Computed values

TaW2Mo2 (space group #12) | EAM (force field) | volume 16.2 Å³/atom
Ge2RhVTe6 (space group #146) | PBE+D3(BJ) | volume 25.8 Å³/atom
InAs | LDA | volume 27.3 Å³/atom [experiment: volume 27.79 Å³/atom (diffraction)]
Sb2Se3 (space group #62) | PET-MAD-S 1.6+D3(BJ) (machine-learned potential) | volume 27.9 Å³/atom [experiment: volume 27.09 Å³/atom (diffraction)]